{"compound": "LiMn2N2F2", "space_group": "#8", "system": "(001) plane strained biaxially by -0.5%", "method": "DFT-PBE", "remark": "not the ground state", "longest N bond length in the first coordination shell [Å]": 2.099, "relative change in the (001) interplanar spacing [%]": 0.305}
{"compound": "CoPd5Br2", "system": "sheet, on the lattice of CoPd5I2", "method": "DFT-PBEsol", "calculated bandgap [eV]": 0.00}
{"compound": "beta-tridymite SiO2", "space_group": "P63/mmc", "system": "-0.8% biaxial strain in the (10-10) plane", "experimental value": "unstrained SiO2 (P42/mnm): optical gap 8.75 eV (single crystal, 290 K, optical absorption threshold)", "method": "HSE06@PBE", "calculated E_g (direct) [eV]": 7.215}
{"compound": "ZnAl2", "space_group": "#164", "method": "DFT-r2SCAN", "remark": "doubtful: the k-mesh, or the interpolation on it, may be too coarse", "average volume per atom [Å3/atom]": 15.5}
{"compound": "Na2PbSiO4", "space_group": "#47", "method": "PBE+D3", "remark": "doubtful: it includes the strain energy of another functional's geometry", "enthalpy of formation [eV per atom]": -1.53}
{"compound": "ZrTi3Si4", "space_group": "#9", "system": "+1.5% (001) biaxial strain, out-of-plane dimension fixed", "method": "DFT-PBEsol", "calculated bandgap [eV]": 0.00}
{"compound": "FePdSi4", "space_group": "#166", "system": "(0001) plane strained biaxially by -2.25%", "method": "DFT-r2SCAN", "relative change in the (0001) interplanar spacing [%]": 1.653}
{"compound": "ZrTiN", "space_group": "#65", "method": "DFT-r2SCAN", "calculated bandgap [eV]": 0.00}
{"compound": "Cs2SnI6", "space_group": "Fm-3m", "method": "DFT-HSE06", "calculated E_g (direct) [eV]": 0.990}
{"compound": "TaW3C2N2", "space_group": "#25", "method": "MACE-MPA-0 (machine-learned potential)", "bulk modulus [GPa]": 335}
{"compound": "Cs2NaYCl6", "space_group": "Fm-3m", "experimental value": "volume 30.97 Å³/atom (diffraction)", "method": "DFT-PBE", "average volume per atom [Å3/atom]": 32.4}
{"compound": "Co4Pd3Ni", "space_group": "Amm2", "system": "-3% biaxial strain in the (001) plane", "method": "LAK", "density of states within about 0.2 eV of the Fermi energy [states/eV per atom]": 0.710, "spin polarisation in the vicinity of the Fermi level [%]": -67.96, "largest local spin magnetic moment μ_spin [μB]": 2.063}
{"compound": "VZrCN", "space_group": "#156", "method": "RPBE", "density of states within about 0.2 eV of the Fermi energy [states/eV per atom]": 0.773, "Fermi velocity averaged over the Fermi surface [10⁵ m/s]": 2.384, "spin polarisation in the vicinity of the Fermi level [%]": -6.79, "largest local spin magnetic moment μ_spin [μB]": 0.202}
{"compound": "InAl5N6", "space_group": "P3m1", "system": "at 5 GPa", "method": "HSE06@PBE", "calculated E_g (direct) [eV]": 2.688}
{"compound": "lanthanum copper oxytelluride", "space_group": "#129", "experimental value": "band gap 2.3 eV (ZrCuSiAs type, direct)", "method": "PBE0", "calculated bandgap [eV]": 2.91}
{"compound": "cubic dititanium carbide", "method": "GFN1-xTB (tight binding)", "average volume per atom [Å3/atom]": 12.7}
{"compound": "TaVCN", "space_group": "#25", "system": "ε = +1.5% along [100], all other strain components zero", "method": "DFT-r2SCAN", "density of states within about 0.2 eV of the Fermi energy [states/eV per atom]": 0.651, "strain energy E_s [meV atom⁻¹]": 5.591, "applied uniaxial stress (σ > 0 for tension) [GPa]": 11.83}
{"compound": "BaSc2SnO6", "space_group": "#155", "system": "at p = 4 GPa", "method": "DFT-PBEsol", "average volume per atom [Å3/atom]": 12.9}
{"compound": "Ga5AlAs6", "space_group": "Cm", "system": "-0.5% biaxial strain in the (001) plane", "method": "DFT-PBE", "reciprocal of the direction-averaged inverse hole effective mass [mₑ]": 0.085, "strain energy E_s [meV atom⁻¹]": 0.476, "mean biaxial stress (tension positive) [GPa]": -0.626}
{"compound": "SrZn2As2", "space_group": "#164", "method": "PBEsol+D3", "enthalpy of formation [eV per atom]": -0.64}
{"compound": "TaMo2N3", "space_group": "#164", "method": "PET-MAD-S 1.6 (machine-learned potential)", "enthalpy of formation [eV per atom]": -0.71}
{"compound": "nickel(II) chromate", "space_group": "#63", "system": "(001) plane strained biaxially by +0.8%", "method": "MACE-MPA-0 (machine-learned potential)", "strain energy E_s [meV atom⁻¹]": 0.771, "mean biaxial stress (tension positive) [GPa]": 1.264}
{"compound": "MgAg3", "space_group": "#194", "system": "at the lattice parameters of MgCd3", "method": "DFT-PBE", "DOS at the Fermi level [states/eV per atom]": 0.274}
{"compound": "palladium ditelluride", "space_group": "#164", "system": "(0001) plane strained biaxially by +1%", "method": "MACE-MPA-0 (machine-learned potential)", "remark": "without LO-TO splitting", "highest phonon wavenumber at q = 0 (without LO–TO splitting) [cm^-1]": 151}